Mg2SnTe4 (#121) by rVV10 → V/N 36.4 Å3/atom
Rb2CdSnTe4 (I-42m) by r2SCAN meta-GGA → V/N 37.4 Å3/atom
HfSn2S4Se2 (Cm) by rev-vdW-DF2 → V/N 24.2 Å3/atom
LaGa6Al (#123) by GGA-PBEsol → V/N 19.9 Å3/atom
Mg3HgS3Se (#38) by GGA-PBEsol → V/N 24.1 Å3/atom
NaAl2S3I (#8) by DFT-LDA → V/N 25.0 Å3/atom
AgZnNbO4 (#82), -0.75% (001) biaxial strain by GGA-PBEsol → V/N 16.0 Å3/atom
CsRbZnH4 (Cmcm) by PET-OMat-S (machine-learned potential) → V/N 18.3 Å3/atom
ordered TaW0.25Mo0.75 (#47) by MACE-MPA-0 (machine-learned potential) → V/N 16.9 Å3/atom
NaZnSb (P4/nmm), +1.5% biaxial strain in the (001) plane by MACE-MPA-0 (machine-learned potential) → V/N 25.8 Å3/atom [experimental value: unstrained NaZnSb (P4/nmm): volume 24.61 Å³/atom (diffraction)]
Au2Ag2Ga (#127) by SG4 → V/N 17.9 Å3/atom
Al4Ge4Te3S (#6) by rev-vdW-DF2 → V/N 27.1 Å3/atom
CrSb2 (Pnn2) by r2SCAN+rVV10 → V/N 23.2 Å3/atom [experimental value: CrSb2 (Pnnm): volume 22.59 Å³/atom (diffraction)]
Y2Zr2Rh3 (R-3m), -0.5% biaxial strain in the (0001) plane by r2SCAN meta-GGA → V/N 21.3 Å3/atom
ordered RuGe0.5Si0.5 (#4), +1.2% (010) biaxial strain by r2SCAN meta-GGA → V/N 13.9 Å3/atom
tungsten (#139) by GGA-PBEsol → V/N 16.0 Å3/atom [experimental value: W (Im-3m): volume 15.85 Å³/atom (diffraction)]
Sr2ZrIrO6 (#12), 6 GPa by SevenNet-l3i5 (machine-learned potential) → V/N 13.0 Å3/atom
Fe3Pt12Al (#123) by PET-OMat-S (machine-learned potential) (remark: not the ground state) → V/N 14.9 Å3/atom
CsCd4Bi3 (#123) by MACE-MPA-0 (machine-learned potential) → V/N 35.2 Å3/atom
cubic palladium diselenide, 10 GPa by GGA-PBEsol → V/N 17.9 Å3/atom [experimental value: PdSe2 (Pbca) at ambient pressure: volume 21.20 Å³/atom (diffraction)]
CaCo2Pb2 (#139) by r2SCAN meta-GGA → V/N 21.1 Å3/atom
Sc4Ni6SnGe3 (#6), 3 GPa by r2SCAN meta-GGA → V/N 14.9 Å3/atom
strontium hexafluorogermanate (#225) by rev-vdW-DF2 → V/N 19.1 Å3/atom
orpiment (arsenic trisulfide), -1% (010) biaxial strain by PET-OMat-S+D3(BJ) (machine-learned potential) → V/N 21.8 Å3/atom [experimental value: unstrained As2S3 (P21/c): volume 23.14 Å³/atom (diffraction)]